Calculated properties

Q: What does HSE06 give for Nb3C2 (space group R3m) (on the lattice of Zr3C2)?
A: The theoretical energy gap is 0.0 eV.

Q: What does optB86b-vdW give for PdNb2S6 (space group C2/m, no. 12) (remark: doubtful: it includes the strain energy of another functional's geometry)?
A: The ΔH_f is -1.0 eV per atom.

Task: estimate the MACE-MPA-0 (machine-learned potential) result for AuAgCl6 (space group P312, no. 149) (+1.12% [0001]/[1-100] shear strain).
Answer: lowest Γ-point phonon frequency excluding acoustic modes (imaginary reported as negative) 57.58 cm^-1

Q: What does MACE-MPA-0 (machine-learned potential) give for Y2RuAgC (space group P4/mmm, no. 123)?
A: The ΔH_f is -0.4 eV per atom.

Q: What does GFN1-xTB (tight binding) give for cubic BAs (+1% (110) biaxial strain)?
A: The atomic volume is 13 Å^3/atom.
Experimentally, unstrained BAs (F-43m) has a volume of 13.63 Å³/atom (diffraction).

Task: estimate the SOGGA11 result for rutile GeO2 (space group P42/mnm, no. 136) (+1.5% [001]/[110] shear strain) (remark: without LO-TO splitting).
Answer: ω_max(Γ) 808 cm^-1
In experiments on unstrained GeO2 (rutile, P42/mnm), the highest zone-centre phonon is 870 cm⁻¹ (single crystal, B2g, Raman).

Q: What does vdW-DF-cx give for SnBi4Se7 (space group P-3m1, no. 164)?
A: The lowest Γ-point phonon frequency excluding acoustic modes (imaginary reported as negative) is 25.98 cm^-1.

Q: What does r²SCAN give for Ca3MgO (space group Pm-3m, no. 221) (remark: without LO-TO splitting)?
A: The ω_max(Γ) is 262 cm^-1.

Q: What does PET-OMAD-S (machine-learned potential) give for HfPd2Te6 (space group R-3)?
A: The modulus of rigidity (Hill average) is 9.49 GPa, the Hill-averaged Young's modulus is 26.20 GPa, the highest Γ-point phonon frequency of the simulation cell is 178.6 cm^-1, the Poisson's ratio from the Hill-averaged bulk and shear moduli is 0.380, the longitudinal wave velocity of the polycrystalline aggregate is 2.437 km s⁻¹ and the polycrystalline transverse sound velocity is 1.073 km s⁻¹.

Task: estimate the LDA result for NbNiSi (space group I4/mmm).
Answer: density of states within about 0.2 eV of the Fermi energy 0.662 states/eV per atom

Q: What does r²SCAN give for Si2CGe (space group Pmn21, no. 31) (+2.4% [010] uniaxial strain, lateral dimensions fixed)?
A: The density of states within about 0.2 eV of the Fermi energy is 0.163 states/eV per atom, the E_strain is 7.182 meV atom⁻¹ and the tension-positive uniaxial stress is 6.212 GPa.

Task: estimate the r²SCAN result for AgHg2GaTe4 (space group I-42m, no. 121) (+1.2% (001) biaxial strain).
Answer: lowest Γ-point phonon frequency excluding acoustic modes (imaginary reported as negative) 22.85 cm^-1

Q: What does r2SCAN+rVV10 give for ZrSnS3Se (space group P3m1, no. 156)?
A: The cell parameter a is 3.708 angstrom, the length of lattice vector c is 11.97 angstrom, the density is 4.487 g/cm^3 and the avg. NN distance r_NN is 2.595 angstrom.

Task: estimate the HSE06 result for NbPt2 (space group Immm, no. 71) (+0.8% (001) biaxial strain) (remark: without LO-TO splitting).
Answer: ω_max(Γ) 192 cm^-1

Q: What does PBEsol give for TaNb2Mo (space group Immm, no. 71)?
A: The lowest Γ-point phonon frequency excluding acoustic modes (imaginary reported as negative) is 151.7 cm^-1, the e-ph coupling constant is 0.689 and the electron mean free path at 300 K is 6.335 nm.

Q: What does PBEsol give for CsLiTe (space group P-6m2, no. 187)?
A: The electron effective mass is 0.28 mₑ.

Task: estimate the optB86b-vdW result for AgAl5 (space group C2/m) (on the lattice of NiAl5).
Answer: density of states within about 0.2 eV of the Fermi energy 0.366 states/eV per atom

Q: What does PET-OMat-S (machine-learned potential) give for Ga2AlAsSb2 (space group P3m1, no. 156) (remark: without LO-TO splitting)?
A: The ω_max(Γ) is 317 cm^-1.

Q: What does r2SCAN+SOC give for HfPtNiGa (space group P-6m2, no. 187)?
A: The atomic volume is 16 Å^3/atom.

Task: estimate the GLLB-SC result for Bi2S2Te (space group C2/m, no. 12).
Answer: theoretical energy gap 2.3 eV

Q: What does PBEsol give for Ba5S4Se (space group C2/m, no. 12)?
A: The orientationally averaged effective hole mass (harmonic average) is 0.552 mₑ, the modulus of rigidity (Hill average) is 25.25 GPa, the Hill-averaged Young's modulus is 63.82 GPa, the Poisson's ratio from the Hill-averaged bulk and shear moduli is 0.264 and the longitudinal wave velocity of the polycrystalline aggregate is 4.144 km s⁻¹.

Q: What does HSEsol give for TlSbTeO6 (space group P312, no. 149) (+1% (0001) biaxial strain)?
A: The theoretical min. direct gap is 2.918 eV.

Task: estimate the MEAM (force field) result for FePd (space group I41/amd, no. 141) (-0.5% (001) biaxial strain) (remark: without LO-TO splitting).
Answer: ω_max(Γ) 207 cm^-1

Task: estimate the r2SCAN+rVV10 result for Sr4GeSeI2 (space group P2/m, no. 10).
Answer: electron effective mass 0.34 mₑ

Q: What does SevenNet-l3i5+D3(BJ) (machine-learned potential) give for chalcopyrite MgSiAs2 (space group I-42d, no. 122) (-1.5% (001) biaxial strain) (remark: without LO-TO splitting)?
A: The ω_max(Γ) is 378 cm^-1.

Q: What does PBEsol give for Li2MgHgAs2 (space group P-4m2, no. 115)?
A: The elastic constant C44 is 33.59 GPa, the Poisson's ratio from the Hill-averaged bulk and shear moduli is 0.240, the longitudinal wave velocity of the polycrystalline aggregate is 4.148 km s⁻¹, the polycrystalline transverse sound velocity is 2.426 km s⁻¹ and the Debye temperature from elastic wave velocities is 295.4 K.

Task: estimate the PBEsol0 result for Sc2CdO4 (space group R3m).
Answer: theoretical energy gap 4.4 eV

Task: estimate the r²SCAN result for In2GaAsP2 (space group Cm).
Answer: density of states within about 0.2 eV of the Fermi energy 0.212 states/eV per atom

Q: What does rVV10 give for LaHBrI (space group R3m, no. 160)?
A: The theoretical min. direct gap is 3.090 eV.

Task: estimate the PET-OMat-S (machine-learned potential) result for B4P2AsSb (space group P3m1, no. 156).
Answer: ΔH_f 0.0 eV per atom

Task: estimate the vdW-DF2 result for TaAsO5 (space group P4/nmm, no. 129) (remark: doubtful).
Answer: orientationally averaged effective hole mass (harmonic average) 2.622 mₑ

Task: estimate the PET-OMAD-S (machine-learned potential) result for V2NSb (space group P63/mmc, no. 194).
Answer: lowest Γ-point phonon frequency excluding acoustic modes (imaginary reported as negative) 60.67 cm^-1